{"compound": "ilmenite MgTiO3", "method": "rigid-ion Morse (force field)", "volume [Å³ per atom]": 10.6, "measured": "volume 10.25 Å³/atom (diffraction)"}
{"compound": "AlSb", "space_group": "F-43m", "method": "DFT-r2SCAN", "volume [Å³ per atom]": 29.4, "measured": "volume 28.86 Å³/atom (diffraction)"}
{"compound": "SbSBr", "space_group": "Pnma", "method": "PBE+D3(BJ)", "volume [Å³ per atom]": 26.1, "measured": "volume 26.18 Å³/atom (diffraction)"}
{"compound": "hexagonal diamond Si", "space_group": "P63/mmc", "system": "(0001) plane strained biaxially by +4.5%", "method": "SCC-DFTB (tight binding)", "volume [Å³ per atom]": 21.8, "measured": "unstrained Si (Fd-3m): volume 20.02 Å³/atom (298 K, diffraction)"}
{"compound": "Ba2ZrTiO6", "space_group": "P4/mmm", "system": "(110) plane strained biaxially by +3%", "method": "SevenNet-0+D3(BJ) (machine-learned potential)", "volume [Å³ per atom]": 14.6}
{"compound": "NbSb2", "space_group": "C2/m", "system": "(010) plane strained biaxially by -0.8%", "method": "MACE-MPA-0 (machine-learned potential)", "volume [Å³ per atom]": 22.6, "measured": "unstrained NbSb2 (C2/m): volume 22.25 Å³/atom (130 K, diffraction)"}
{"compound": "Mg4S3Te", "space_group": "P3m1", "method": "DFT-PBEsol", "volume [Å³ per atom]": 24.9}
{"compound": "SnSiO4", "space_group": "Cmmm", "system": "at a pressure of 6 GPa", "method": "DFT-PBE", "volume [Å³ per atom]": 10.0}